Computed values

We ran PET-OMAD-S (machine-learned potential) on Ti3Cu2 (space group I4/mmm) and found that its volume is 14 Å^3/atom.

When In3AlSb4 (space group Amm2, orthorhombic) is calculated with DFT (PBEsol), the volume is 33 Å^3/atom.

When In3Se2 (space group C2/m, monoclinic) is calculated with PET-OMAD-S (machine-learned potential), the volume is 26 Å^3/atom.

Experiment gives C2F6O3 (P-1) at ambient pressure a volume of 12.73 Å³/atom (diffraction). When C2F6O3 (space group P-1) (at 4.5 GPa) is calculated with r²SCAN+rVV10, the volume is 10 Å^3/atom.

When Cr2MoRh6Pt3 (space group C2/m, monoclinic) is calculated with SevenNet-0 (machine-learned potential), the volume is 14 Å^3/atom.

We ran SevenNet-l3i5 (machine-learned potential) on BiSO3F (space group P21/m, monoclinic) and found that its volume is 18 Å^3/atom.

We ran PET-OMAD-S+D3(BJ) (machine-learned potential) on BaMgGeSe4 (space group P4/nbm, tetragonal) and found that its volume is 28 Å^3/atom.

We ran DFT-LDA on Al2NP (space group P3m1, trigonal) (external pressure of 2.5 GPa) and found that its volume is 14 Å^3/atom.

We ran DFT (PBEsol) on In6As5Sb (space group P-4m2, tetragonal) and found that its volume is 29 Å^3/atom.

When La2MnCoSi6 (space group Amm2, orthorhombic) ((001) plane strained biaxially by -0.75%) is calculated with r²SCAN+SOC, the volume is 17 Å^3/atom.

When Ba3SeTe2 (space group Immm, orthorhombic) is calculated with PET-MAD-S 1.6 (machine-learned potential), the volume is 41 Å^3/atom.

We ran r²SCAN+rVV10 on ZrRuNiIn (space group F-43m, cubic) and found that its volume is 16 Å^3/atom.

When SrPd7 (space group Fm-3m, cubic) is calculated with r²SCAN+D3(BJ)-ATM+SOC, the volume is 16 Å^3/atom.

We ran AM05 on Rb3ClI2 (space group P-3m1, trigonal) and found that its volume is 46 Å^3/atom.

When MoAu2Cu (space group P4/mmm) is calculated with DFT (PBEsol), the volume is 15 Å^3/atom.

When manganese carbodiimide (space group P-6m2, hexagonal) is calculated with optPBE-vdW, the volume is 12 Å^3/atom.

We ran AM05 on AlB3N3Sb (space group R3m, rhombohedral) and found that its volume is 10 Å^3/atom.

When Cu2HgPbSe2Te2 (space group Fmm2, orthorhombic) is calculated with DFT (r2SCAN), the volume is 28 Å^3/atom.

We ran DFT (PBEsol) on FeCo4Ge3 (space group P4/mmm, tetragonal) and found that its volume is 12 Å^3/atom.

When Rb2NaZrOF5 (space group I4mm, tetragonal) is calculated with AM05, the volume is 17 Å^3/atom.

When Pd3Ag2AuO6 (space group P2/m, monoclinic) is calculated with SevenNet-0 (machine-learned potential), the volume is 14 Å^3/atom.

We ran DFT (PBEsol) on Ti2Rh (space group I4/mmm, tetragonal) (-3% strain applied along the [001] axis) and found that its volume is 15 Å^3/atom.

We ran MACE-MPA-0 (machine-learned potential) on HgZn4SSe4 (space group R3m) (+1% biaxial strain in the (10-10) plane) and found that its volume is 25 Å^3/atom.

When LiAlS2O8 (space group C2/m, monoclinic) is calculated with r²SCAN+D3(BJ), the volume is 10 Å^3/atom.